Computed values

Formula & Space group & System & experiment & Theory & Remark & Result \\
\hline
monoclinic CsLaNi4As4 & C2/m & - & - & PBEsol & - & formation energy from the elements -0.52 eV/atom \\
Au8WSSe6 & P3m1 & on the lattice of In8WSSe6 & - & r2SCAN & - & near-Fermi-level density of states (DOS, window half-width ≈ 0.4 eV) 0.711 states/eV per atom \\
hexagonal SrNi2Ag3 & P6/mmm & (0001)-plane biaxial strain: -1% & - & MACE-MPA-0 (machine-learned potential) & - & total energy per atom referenced to zero strain 1.297 meV/atom; average in-plane stress (σxx + σyy)/2 (tensile > 0) -1.097 GPa \\
orthorhombic Au3Cu3Sn2 & Amm2 & uniaxial strain ∥ [010]: -4.5% & - & PBEsol & - & near-Fermi-level density of states (DOS, window half-width ≈ 0.2 eV) 0.266 states/eV per atom; total energy per atom referenced to zero strain 6.247 meV/atom; uniaxial stress (+ tensile, − compressive) -2.701 GPa \\
tetragonal BaMnSb2 & I4/mmm & uniaxial strain ∥ [110]: +1.5% & - & MACE-MPA-0 (machine-learned potential) & - & total energy per atom referenced to zero strain 1.065 meV/atom; uniaxial stress (+ tensile, − compressive) 0.729 GPa \\
tetragonal HfV4N5 & I4/m & - & - & LAK & - & near-Fermi-level density of states (DOS, window half-width ≈ 0.2 eV) 0.503 states/eV per atom \\
GeSiN2O & P21 & -0.75% biaxial strain in the (010) plane & - & HSE06@PBE & - & computed minimum direct band gap 5.535 eV \\
Sn6Ge3Si & R3m & +1.6% biaxial strain in the (0001) plane & - & PBE+SOC & - & near-Fermi-level density of states (DOS, window half-width ≈ 0.2 eV) 0.120 states/eV per atom \\
orthorhombic ZrTi3N4 & Cmmm & (001)-plane biaxial strain: +1.6% & - & r2SCAN & - & volume 10.4 Å³/atom \\
ZrSiC2 & P3m1 & - & - & PBEsol & doubtful & average electron effective mass 0.73 m₀ \\
tetragonal Fe3Pt2Co3 & P-4m2 & (001)-plane biaxial strain: +0.5% & - & PBE & - & total magnetic moment per atom 1.77 μB per atom \\
Zr3N2 & R-3c & - & - & r2SCAN & - & near-Fermi-level density of states (DOS, window half-width ≈ 0.2 eV) 0.391 states/eV per atom \\
tetragonal BaSrHfSnO6 & P42/mmc & - & - & PBE & doubtful: it includes the strain energy of another functional's geometry & total energy with respect to the F-43m-ordered phase 7.193 meV/atom \\
Al2TeSe & - & freestanding sheet & - & HSE06@PBE & doubtful & valence band maximum below the vacuum level 5.72 eV \\
trigonal CdHgTe2 & P3m1 & (0001)-plane biaxial strain: -2% & - & TPSS & - & volume 35.5 Å³/atom \\
rhombohedral ScAlO3 & R32 & - & ScAlO3 (Pnma): volume 9.30 Å³/atom (283 K, diffraction) & r2SCAN & - & volume 10.1 Å³/atom \\